First-principles data

V5Mo in P4/mmm / HSE06 hybrid DFT / DOS near EF (about ±0.2 eV): 1.091 states/eV per atom
δ-AuSn, (0001) plane strained biaxially by -2.4% / r2SCAN meta-GGA / calculated VBM–CBM gap: 0.00 eV [experiment: unstrained AuSn (B8_1, P63/mmc): band gap = 0 eV (a metal, no gap)]
Cd2SeO in P-4m2 / LAK / volume per atom: 22.9 Å3/atom
In3Al2P2As3 in R3m, +1% biaxial strain in the (0001) plane, other dimensions held / r2SCAN meta-GGA / lowest Γ-point phonon frequency excluding acoustic modes (imaginary reported as negative): 38.08 cm⁻¹
Co2AlGe2 in P-3m1 / OFR2 / DOS near EF (about ±0.2 eV): 0.378 states/eV per atom
Lu2AgP2O in C2/m / DFT (PBEsol) / E_f: -1.63 eV/atom
Sc2HfTe4 in Cmmm, (001) plane strained biaxially by +1% / DFT (PBEsol) / volume per atom: 27.1 Å3/atom
GaAsO4 in Cmmm, fixed AlAsO4 cell / r2SCAN meta-GGA / calculated VBM–CBM gap: 2.29 eV
WCo2Ni in P4/mmm / r2SCAN meta-GGA / DOS near EF (about ±0.2 eV): 0.498 states/eV per atom / average Fermi velocity: 2.443 10⁵ m/s
body-centered cubic Nb / EAM (force field) / volume per atom: 18.1 Å3/atom [experiment: volume = 18.56 Å³/atom (diffraction)]
Cd2HgZnSe4 in P-4m2 / r2SCAN meta-GGA / directionally averaged hole effective mass (harmonic mean): 0.171 m0
Rb4Ta3NbO12 in Im-3m / SevenNet-0 (machine-learned potential) (remark: without LO-TO splitting) / highest phonon wavenumber at q = 0 (without LO–TO splitting): 811 cm⁻¹
MgTaN2 in P4/mmm / DFT (PBEsol) / volume per atom: 10.0 Å3/atom
HfZr4S3Se7 in P3m1, [11-20] axis strained uniaxially by +2% / r²SCAN+rVV10 / calculated direct gap Eg,dir: 1.055 eV
cubic antiperovskite Ca3GeO, [001] axis strained uniaxially by +1.5% / HSE06 hybrid DFT / volume per atom: 21.2 Å3/atom [experiment: unstrained Ca3GeO (Pm-3m): volume = 21.14 Å³/atom (diffraction)]
ZrGe2O6 in Cm / OFR2 / volume per atom: 11.0 Å3/atom